Calculated properties

- Pb6 Se7 Zn1 [R-3m]: DFT (PBE) (remark: doubtful: so small a gap may close between the k-points) calculated bandgap 0.10 eV
- zincblende tin carbide: GW (G0W0@PBE) calculated bandgap 1.32 eV
- BaCaTi2O6 [Amm2], -1.5% biaxial strain in the (001) plane: r2SCAN meta-GGA calculated bandgap 2.53 eV
- ordered Cs0.5K0.5I [P-3m1]: GW (G0W0@PBE) calculated bandgap 5.75 eV
- Sr2OF2 [Cmmm]: r2SCAN meta-GGA calculated bandgap 3.28 eV
- Bi2 O6 Sr1 [P-31m], +3% strain along [0001], no Poisson relaxation: SCAN calculated bandgap 1.72 eV; vs measured: unstrained Bi2 O6 Sr1 (P-31m): optical gap = 1.93 eV (diffuse reflectance)
- Ge2 Sb1 Sc1 Te5 [P3m1]: rev-vdW-DF2 calculated bandgap 0.41 eV
- S3 Si1 Zn1 [R3c], uniaxially strained by -1% along [0001]: HSE06@PBE calculated bandgap 1.23 eV
- ZnSnO3 (zinc metastannate) [R32], under biaxial strain of +2.4% in the (0001) plane: GLLB-SC calculated bandgap 2.56 eV; vs measured: ZnSnO3 (phase not stated): band gap = 3.5 eV (1e+20 carriers per cm³)
- Al1 As1 Cl1 Cu1 [R3m], under biaxial strain of -2.4% in the (0001) plane: HSE03 calculated bandgap 1.87 eV
- alpha-Si3N4 [P31c]: DFT (PBEsol) calculated bandgap 4.55 eV; vs measured: optical gap = 5.6 eV (powder, diffuse reflectance edge)
- Cd1 Mg2 O6 Zn3 [P3m1], under biaxial strain of +1.2% in the (11-20) plane: HSE03 calculated bandgap 2.63 eV
- N2 Rb1 Sc1 Zn1 [P-4m2]: B3LYP calculated bandgap 2.10 eV
- C1 Ge1 O6 Pb1 [P2], pressurized to 5 GPa: HSE06 hybrid DFT calculated bandgap 2.46 eV
- LaRh3Si2 [P6/mmm]: DFT (PBEsol) calculated bandgap 0.00 eV; vs measured: LaRh3Si2 (Imma): band gap = 0 eV (a metal, no gap)
- Ca1 Hg1 Se3 Sn1 [P-6]: HSE06 hybrid DFT calculated bandgap 0.85 eV